With PBE0@PBE, we obtain for the (010) surface plane of lanthanum yttrium oxide (LaYO3) [P21/m] (3.8 Å film) a calculated band gap of 5.3 eV.

Calculations on the tungsten molybdenum silicide W2MoSi6 [C222] with PW91 (remark: doubtful: it includes the strain energy of another functional's geometry) yield an energy of formation of -0.3 eV per atom.

With PW91, we obtain for the (0001) surface plane of platinum silicide Pt2Si3 [P63/mmc] (12.0 Å film) a work function of 4.3 eV.

Calculations on a neutral Si-on-Sn antisite defect (site 2 of 2) in Sn4Ge2HfSiO16 [Fmmm] (24-atom cell, from the pure elements) with DFT-PBEsol (remark: doubtful: it includes the strain energy of another functional's geometry) yield a defect formation energy of -2.7 eV.

With DFT-PBEsol, we obtain for a sheet of scandium iron chloride ScFeCl6 [R3] (2 layers) an ionization potential of 7.3 eV.

With DFT-r2SCAN, we obtain for a neutral missing As atom (site 4 of 4) in ordered Ga0.75Al0.25As [P3m1] (32-atom cell) a mean outward shift of the defect site's first shell of neighbours of -0.117 Å and a largest shift of a host atom of 0.315 Å.

Calculations on a sheet of ordered GeS0.5Se0.5 [Pmc21] (2 layers) with DFT (LDA) yield a cleavage energy of 0.5 J/m².

Calculations on Rb2O6IBr [R3m] with SevenNet-l3i5 (machine-learned potential) yield an elastic Debye temperature of 188.3 K.

With DFT-PBEsol, we obtain for ordered SbSn1.75Ge0.25 [P2] a calculated band gap of 0.0 eV.

With DFT-PBEsol, we obtain for the indium gallium oxide InGaO3 [R3c] a lattice constant a of 5.267 Å, a lattice constant c of 13.81 Å, a density of 6.982 g/cm³, a mean distance to the nearest neighbour of 1.980 Å and a mean distance from Ga to its 6 nearest neighbours of 2.025 Å.

With SCAN, we obtain for a neutral Bi-on-Sc antisite defect (site 1 of 2) in scandium bismuth iron oxide Sc2BiFeO6 [R3] (40-atom cell) a net spin moment of the cell of 20 μB and a largest spin moment on one atom of 4.089 μB.

With DFT-PBE, we obtain for the (11-20) surface plane of SrCaSTe [R3m] (4.4 Å film) a surface energy of 0.5 J/m².

With DFT-PBE, we obtain for O substituting for N (next to 4 Nb and 2 Ta) in Ta2NbN3 [Amm2] (1 in 15) (remark: doubtful: it includes the strain energy of another functional's geometry) a substitution energy of -0.6 eV.

With DFT-HSE06, we obtain for the (010) surface of In2Ga2AlP5 [Imm2] (7.9 Å film) an ionization potential of 5.7 eV.

With DFT-PBEsol, we obtain for 6H-silicon carbide [P63mc] a lattice constant a of 3.081 Å and a lattice constant c of 15.11 Å. Experiment gives it a = 3.081, c = 15.092 Å (6H).

With DFT-PBEsol, we obtain for the (001) surface of MnGe [P213] (7.0 Å film) a mean distance to the nearest neighbour of 2.412 Å, a distance between the film's outermost nuclei of 5.634 Å and a shortest distance between two atoms of 2.377 Å.

Calculations on Ta4C3Si [P63/mmc] with r2SCAN+D3(BJ) yield a density of states within about 0.4 eV of the Fermi level of 0.342 states/eV per atom.

Calculations on the (101) surface plane of ordered Mg2Si0.5Ge0.5 [P4/mmm] (7.2 Å film) with HSE03 yield a calculated band gap of 0.9 eV.

Calculations on a (101) film of Th-Ag compound Th2Ag (about 9 Å thick) with DFT-PBEsol yield a work function of 3.4 eV.

With r2SCAN+SOC, we obtain for a sheet of tantalum tungsten sulfide TaWS4 [Pmma] (2 layers) a density of states within about 0.2 eV of the Fermi level of 0.382 states/eV per atom.

With DFT-PBEsol, we obtain for the (11-20) surface plane of GaBN2 [R3m] (7.2 Å film) a mean distance to the nearest neighbour of 1.605 Å, a distance between the film's outermost nuclei of 6.153 Å and a shortest distance between two atoms of 1.462 Å.

With DFT-PBE, we obtain for the platinum boride Pt2B [P63/mmc] a density of states within about 0.2 eV of the Fermi level of 0.576 states/eV per atom.

Calculations on Cs2Pb2ICl3Br2 [Fmmm] with DFT-PBEsol yield an energy of formation of -1.4 eV per atom.

Calculations on the gallium aluminum indium oxide Ga2AlInO6 [R3] with PBE+D3 (remark: doubtful) yield a hole mass (harmonic mean over directions) of 1.524 m_e.

With PBEsol+D3, we obtain for antifluorite lithium selenide [Fm-3m] an energy of formation of -1.3 eV per atom. Experimentally, it has a formation enthalpy of -401.8 kJ/mol.

Calculations on a substitutional Re impurity at the Ta site in silver tantalum sulfide AgTaS3 [Cmcm] (1 in 6) with DFT-PBE yield a substitution energy of 3.3 eV.

With DFT-PBEsol, we obtain for a (100) film of Co-Cu compound CoCu4 (about 7 Å thick ({211} on the underlying cubic axes), with Ag for the outermost Cu) a work function of 4.6 eV.

Calculations on the (001) surface plane of hafnium titanium nitride HfTi2N3 [Immm] (13.7 Å film) with DFT-PBE yield a density of states within about 0.2 eV of the Fermi level of 0.371 states/eV per atom.

With DFT-PBEsol, we obtain for ordered Sc0.5Al0.5N [P4/mmm] a shear modulus (Hill average) of 177.7 GPa, a Young's modulus (Hill average) of 422.8 GPa, a Poisson's ratio (Hill average) of 0.190, a longitudinal speed of sound in a polycrystal of 10.55 km/s, a transverse speed of sound in a polycrystal of 6.527 km/s and an elastic Debye temperature of 996.4 K.

With SCAN, we obtain for ordered Hf0.5Ti0.5Si2 [Amm2] a density of states within about 0.4 eV of the Fermi level of 0.245 states/eV per atom.

With revPBE, we obtain for the (001) surface of CoSbS [P213] (5.8 Å film) (remark: doubtful: the gap is so narrow that the bands may be crossed or inverted) a calculated band gap of 0.1 eV. When CoSbS (Pbca) is measured, the optical gap is 0.62 eV (roughly, below 200 K, by extrapolating the optical absorption edge, on a single crystal).

With PET-OMat-S (machine-learned potential), we obtain for a neutral Si-on-Pt antisite in orthorhombic PtSi [Pnma] (32-atom cell, Si-rich) a defect formation energy of 1.4 eV.